1. InLu3O4F4 (P1): WC (remark: doubtful) hole effective mass (harmonic mean over directions) 1.735 m₀
2. Pb4S2SeTe (I-4m2): HSE06 cell volume per atom 29.4 Å^3/atom
3. NaN3 (I4/mcm): r2SCAN cell volume per atom 12.4 Å^3/atom
4. Pt8Mo2WCr (I4/mmm): MACE-MPA-0 (machine-learned potential) G_VRH 89.36 GPa, modulus of elasticity (Hill average) 239.3 GPa, largest normal-mode wavenumber at the simulation cell's Brillouin-zone center 229.5 cm^-1, VRH Poisson's ratio 0.339, polycrystalline longitudinal sound velocity 4.513 km/s, transverse wave speed cT in a polycrystalline solid 2.229 km/s
5. Mg4NaPAs2 (P4/mmm): PBEsol (remark: doubtful) hole effective mass (harmonic mean over directions) 0.449 m₀
6. YAcNa2Te3S (Pm): rVV10 electron effective mass 0.50 m₀
7. CuCo4Zr5 (P4/mmm): r2SCAN D(E) averaged from about 0.2 eV below to about 0.2 eV above EF 1.056 states/eV per atom
8. AuCuLu10 (I4/mmm), uniaxial strain ∥ [001]: +1.2%: r2SCAN (remark: without LO-TO splitting) ω_max(Γ) 119 cm^-1
9. shcherbinaite (V2O5), under biaxial strain of -1.5% in the (100) plane: HSE06 computed minimum direct band gap 3.675 eV [experimental value: unstrained V2O5 (Pmmn): smallest direct gap = 2.3 eV (powder, diffuse reflectance)]
10. Li2ScBS4 (I-4): HSE06 computed minimum direct band gap 3.836 eV
11. Sc2GeTe (P63/mmc): LDA formation energy per atom -1.13 eV/atom
12. ordered RuAl0.75In2.25 (P1), under biaxial strain of +2.4% in the (001) plane: r2SCAN+D3(BJ)-ATM cell volume per atom 21.4 Å^3/atom
13. Pb2SrCs2Se2S2 (C2/m): r2SCAN computed minimum direct band gap 1.770 eV
14. La3Na3S3Te2Se (Cm): r2SCAN minimum optical phonon frequency ω_min at the Γ point (imaginary modes negative) 57.84 cm^-1, mean clamped-ion dielectric constant 5.478, directionally averaged long-wavelength refractive index 2.340
15. YK3I6 (R-3): PET-OMat-S (machine-learned potential) cell volume per atom 49.7 Å^3/atom
16. BiRbFr2H3F3 (Fmm2): HSE06 computed bandgap energy 2.91 eV